WRu3 in #139 was studied in MACE-MPA-0 (machine-learned potential) (remark: without LO-TO splitting), where its ω_max(Γ) equals 152 1/cm.

Within PBEsol, PbSnSe2 in #123 (-0.8% biaxial strain in the (001) plane) (remark: without LO-TO splitting) is found to have an ω_max(Γ) of 103 1/cm.

Within PBEsol, NbRu3 in #221 (on the lattice of NbNi3) (remark: without LO-TO splitting) is found to have an ω_max(Γ) of 322 1/cm.

Nb4Ta4SiGe3 in #38 was studied in r2SCAN (remark: without LO-TO splitting), where its ω_max(Γ) equals 378 1/cm.

PdSnTe4 in #12 was studied in HSE06+D3(BJ) (remark: without LO-TO splitting), where its ω_max(Γ) equals 205 1/cm.

Within HSE06+D3(BJ), VS2 in #194 (remark: without LO-TO splitting) is found to have an ω_max(Γ) of 479 1/cm. Measurements on VS2 (P-3m1) find a highest zone-centre phonon of 390 cm⁻¹ (powder, 5 K, far-infrared absorption in a CsI pellet).

2H-Ag (+1% biaxial strain in the (11-20) plane) was studied in r2SCAN (remark: without LO-TO splitting), where its ω_max(Γ) equals 152 1/cm.

NaLiGa2Te4 in #82 was studied in r2SCAN+D3(BJ) (remark: without LO-TO splitting), where its ω_max(Γ) equals 267 1/cm.

Ge3Si5 in R3m (on the lattice of Sn3Si5) was studied in PBEsol (remark: without LO-TO splitting), where its ω_max(Γ) equals 396 1/cm.

Within PBEsol, 2H delafossite CuGaO2 (remark: without LO-TO splitting) is found to have an ω_max(Γ) of 750 1/cm. Experiment gives CuGaO2 (rhombohedral delafossite, R-3m) a highest zone-centre phonon of 729 cm⁻¹ (Raman spectroscopy).

Within PBEsol, Ca4YScS6 in #12 (remark: without LO-TO splitting) is found to have an ω_max(Γ) of 303 1/cm.

Within HSE06, Mg4AuGa in #97 (on the lattice of Mg4CuGa) (remark: without LO-TO splitting) is found to have an ω_max(Γ) of 276 1/cm.

Within r2SCAN, NbRuNiAl in #119 (at 4 GPa) (remark: without LO-TO splitting) is found to have an ω_max(Γ) of 350 1/cm.

CoPdNi4 in #156 (+1.2% uniaxial strain along [11-20]) was studied in PET-OMat-S (machine-learned potential) (remark: without LO-TO splitting), where its ω_max(Γ) equals 287 1/cm.

Within LDA, PbGeTe4 in #97 (+0.5% biaxial strain in the (001) plane) (remark: without LO-TO splitting) is found to have an ω_max(Γ) of 162 1/cm.

Within PBEsol, Hf2ZrS6 in #8 (+2% uniaxial strain along [100], other dimensions held) (remark: without LO-TO splitting) is found to have an ω_max(Γ) of 392 1/cm.

Within PET-OMAD-S (machine-learned potential), MgZnSe2 in #122 (remark: without LO-TO splitting) is found to have an ω_max(Γ) of 286 1/cm.

GeTiO4 in #13 was studied in PBEsol (remark: without LO-TO splitting), where its ω_max(Γ) equals 781 1/cm.

Within r2SCAN, AgBiOSe in #129 (+3% biaxial strain in the (110) plane, other dimensions held) (remark: without LO-TO splitting) is found to have an ω_max(Γ) of 391 1/cm.

Zn2Al in #65 was studied in PET-MAD-S 1.6 (machine-learned potential) (remark: without LO-TO splitting), where its ω_max(Γ) equals 274 1/cm.

Within PET-OMat-S (machine-learned potential), In4GaAsSb4 in #44 (at 4.5 GPa) (remark: without LO-TO splitting) is found to have an ω_max(Γ) of 217 1/cm.

Within r2SCAN, FeCoNi in I4mm (remark: without LO-TO splitting) is found to have an ω_max(Γ) of 279 1/cm.

HfSn4S6Se4 in #156 (+1.5% biaxial strain in the (0001) plane) was studied in PET-OMat-S+D3(BJ) (machine-learned potential) (remark: without LO-TO splitting), where its ω_max(Γ) equals 335 1/cm.

MgCd3Te4 in #115 was studied in PBEsol (remark: without LO-TO splitting), where its ω_max(Γ) equals 264 1/cm.